First-principles data

Q: What does DFT-HSE06 give for Ti3PbO7 in C2/c?
A: The computed VBM–CBM gap is 3.79 eV.

As measured, As2S3 (amorphous) has an optical gap of 2.32 eV (Tauc plot).
Task: estimate the DFT-HSE06 result for As2S3 (arsenic trisulfide) in I2_13.
Answer: computed VBM–CBM gap 3.06 eV

Task: estimate the DFT-r2SCAN result for TiCo2Si in Fm-3m (no spin).
Answer: computed VBM–CBM gap 0.00 eV

Task: estimate the DFT-HSE06 result for CuSc2LiRb4P4 in P-42m.
Answer: computed VBM–CBM gap 2.06 eV

Q: What does DFT-HSE06 give for Si2O3Te in P21?
A: The computed VBM–CBM gap is 3.97 eV.

Task: estimate the GW (G0W0 from r2SCAN) result for ZnMgSr3As2Se2 in R3m (start: r²SCAN).
Answer: computed VBM–CBM gap 2.09 eV

Task: estimate the DFT-HSE06 result for W3Zn3O8 in R3m.
Answer: computed VBM–CBM gap 1.76 eV

Task: estimate the DFT-HSE06 result for RuAl3O6 in R3.
Answer: computed VBM–CBM gap 2.27 eV

Q: What does DFT-HSE06 give for GaAlF6 in Fm-3m?
A: The computed VBM–CBM gap is 8.51 eV.

In the lab, ZrCuKSe3 (Cmcm) shows a band gap of 0.9 eV (powder, diffuse reflectance).
Q: What does r2SCAN+rVV10 give for ZrCuKSe3 in Cmcm?
A: The computed VBM–CBM gap is 0.49 eV.

Task: estimate the DFT-HSE06 result for Al2Ti6O in Fm-3m.
Answer: computed VBM–CBM gap 0.21 eV

Q: What does DD-RSH-CAM with spin-orbit coupling give for As17H17S23 in P1?
A: The computed VBM–CBM gap is 3.50 eV.

Task: estimate the r2SCAN+rVV10 result for NbTl2Se2 in R3m.
Answer: computed VBM–CBM gap 0.00 eV

Q: What does DD-RSH-CAM with spin-orbit coupling give for Ca3GeO5 in P4/ncc?
A: The computed VBM–CBM gap is 6.67 eV.

Measurements on La2Mo3O12 (crystalline La2Mo3O12 with isolated MoO4 tetrahedra, C2/c) find a band gap of 3.6 eV (powder, diffuse reflectance).
Q: What does DFT-HSE06 give for La2Mo3O12 (lanthanum(III) molybdate) in P-42_1m?
A: The computed VBM–CBM gap is 5.21 eV.

Task: estimate the DFT-r2SCAN result for AlScB4 in P6/mmm.
Answer: computed VBM–CBM gap 0.00 eV